Simulation summary

RPBE run on L12 Ag3Au [Pm-3m] finished: cell volume per atom = 18 Å³ per atom
GGA-PBEsol run on rock-salt MgO finished: cell volume per atom = 9 Å³ per atom [measured: volume 9.44 Å³/atom (diffraction)]
GGA-PBEsol run on HfOS [P213, #198] (remark: doubtful) finished: cell volume per atom = 15 Å³ per atom
GGA-PBEsol run on rock-salt YS finished: cell volume per atom = 20 Å³ per atom [measured: volume 20.65 Å³/atom (diffraction)]
GGA-PBEsol run on Nb [Im-3m] finished: cell volume per atom = 17 Å³ per atom [measured: volume 18.07 Å³/atom (diffraction)]
r²SCAN run on delta-TiN, P = 4.5 GPa finished: cell volume per atom = 9 Å³ per atom [measured: TiN (Fm-3m) at ambient pressure: volume 9.51 Å³/atom (diffraction)]
GGA-PBEsol run on rock-salt ScN [Fm-3m] finished: cell volume per atom = 11 Å³ per atom [measured: volume 11.39 Å³/atom (diffraction)]
DFT-LDA run on Ti3RuOs2 [P-3m1] finished: cell volume per atom = 14 Å³ per atom